Simulation summary

Task: estimate the r2SCAN0 result for GaIn2Se2S (space group P3m1) (under +3.6% shear between [1-100] and [0001]).
Answer: calculated VBM–CBM gap 2.17 eV

Task: estimate the HLE16 result for HfZr2S3Se3 (space group Cm) (+1.6% biaxial strain in the (001) plane, other dimensions held).
Answer: orientationally averaged effective hole mass (harmonic average) 1.052 m0

Q: What does PET-MAD-S 1.6 (machine-learned potential) give for Pb4MgSSe4 (space group I4/m) (under an applied pressure of 1.5 GPa)?
A: The cell volume per atom is 26.6 Å³/atom.

Q: What does SevenNet-l3i5 (machine-learned potential) give for In2NbZr3C2 (space group P3m1)?
A: The formation energy per atom is -0.66 eV per atom.

Task: estimate the rVV10 result for Mo3VS7Se (space group P3m1) (in the NbMo3S7Se lattice).
Answer: magnetic moment per atom 0.07 μB per atom

Q: What does HSE06 give for Zn4HgS4Te (space group Imm2)?
A: The crystallographic density D_x is 5.264 g/cc, the average distance from each atom to its closest neighbor is 2.413 Å, the unit-cell edge length a is 3.985 Å, the lattice parameter b is 4.014 Å, the unit-cell parameter c is 28.32 Å and the average of the 4 shortest interatomic distances from the Hg site is 2.664 Å.

Task: estimate the SevenNet-l3i5 (machine-learned potential) result for In2Ba (space group P6/mmm).
Answer: bulk modulus B 19 GPa

Task: estimate the rev-vdW-DF2 result for C10H16N4O4 (space group P2_1/c).
Answer: cell volume per atom 9.3 Å³/atom
Experiment gives C10H16N4O4 (P21/c) a volume of 9.47 Å³/atom (100 K, diffraction).

Task: estimate the HSE06 result for Pt2CoMo (space group Pmm2) (spin-parallel state).
Answer: density of states N(E) averaged over approximately E_F ± 0.4 eV 0.367 states/eV per atom, spin polarisation near the Fermi level 26.32 % and largest atomic spin magnetic moment 2.371 Bohr magnetons

Task: estimate the PBEsol result for Al4InN4As (space group I-4) (remark: without LO-TO splitting).
Answer: highest-frequency Γ mode without LO–TO splitting 661 1/cm

Q: What does OFR2 give for BiIn2Ni3 (space group P-6m2)?
A: The density of states N(E) averaged over approximately E_F ± 0.4 eV is 0.514 states/eV per atom.

Q: What does rev-vdW-DF2 give for CrPTe3 (space group C2/m) (+1% biaxial strain in the (001) plane)?
A: The first-shell Cr bond distance (max.) is 2.724 Å and the strain component in the direction normal to (001) is -0.966 %.

Q: What does r2SCAN give for Mo6Ti7 (space group R-3m) (+1.5% isotropic strain within the (0001) plane)?
A: The cell volume per atom is 17.0 Å³/atom.

Task: estimate the mBEEF result for HfMnRhFe (space group P4222).
Answer: magnetic moment per atom 1.15 μB per atom

Task: estimate the r2SCAN+rVV10 result for SnSc6GeS4 (space group C2/m).
Answer: density of states N(E) averaged over approximately E_F ± 0.4 eV 0.503 states/eV per atom

Q: What does HSE06 give for strontium hexafluorogermanate (SrGeF6) (space group R-3m)?
A: The calculated E_g (direct) is 8.280 eV, the Hill shear modulus is 18.90 GPa, the VRH-averaged elastic modulus E is 51.40 GPa, the elastic stiffness constant C11 is 80.68 GPa, the elastic stiffness constant C12 is 57.66 GPa and the elastic stiffness constant C13 is 36.70 GPa.

Task: estimate the r2SCAN result for NiAuCu2In8 (space group I4/mmm) (remark: doubtful: the k-mesh, or the interpolation on it, may be too coarse).
Answer: unit-cell edge length a 6.386 Å and unit-cell parameter c 12.43 Å

Task: estimate the r2SCAN result for AgCo4 (space group I4/m) (+3% biaxial strain in the (001) plane).
Answer: density of states N(E) averaged over approximately E_F ± 0.2 eV 0.792 states/eV per atom, spin polarisation near the Fermi level -68.76 % and largest atomic spin magnetic moment 1.905 Bohr magnetons

Task: estimate the PBEsol result for Tl2MnSiSe4 (space group I-42m).
Answer: cell volume per atom 25.1 Å³/atom

Q: What does PET-OMat-S (machine-learned potential) give for Ce3Ni2B2N3 (space group I4/mmm) (+1% biaxial strain in the (001) plane)?
A: The cell volume per atom is 13.1 Å³/atom.
Experimentally, unstrained Ce3Ni2B2N3 (I4/mmm) has a volume of 13.01 Å³/atom (diffraction).

Task: estimate the GAM result for Mg2Mo4NiRh5 (space group I4/mmm).
Answer: density of states N(E) averaged over approximately E_F ± 0.4 eV 0.720 states/eV per atom

Task: estimate the mBEEF result for InAuCoSb (space group P2/m).
Answer: density of states N(E) averaged over approximately E_F ± 0.2 eV 0.474 states/eV per atom

Q: What does GW (G0W0 from HSE06) give for ZrSeTe (space group I212121) (+1% uniaxial strain along [010])?
A: The strong-absorption onset (α = 10 μm⁻¹) is 2.792 eV, the reflectance (589 nm) is 21.91 %, the real part of the complex refractive index at 589 nm is 2.760, the extinction coefficient k at 589 nm is 0.000, the real part of the complex refractive index at 193 nm is 1.467 and the extinction coefficient k at 193 nm is 1.499.

Task: estimate the TPSS result for Sc2Ti2BiSb (space group I4mm).
Answer: density of states N(E) averaged over approximately E_F ± 0.2 eV 1.151 states/eV per atom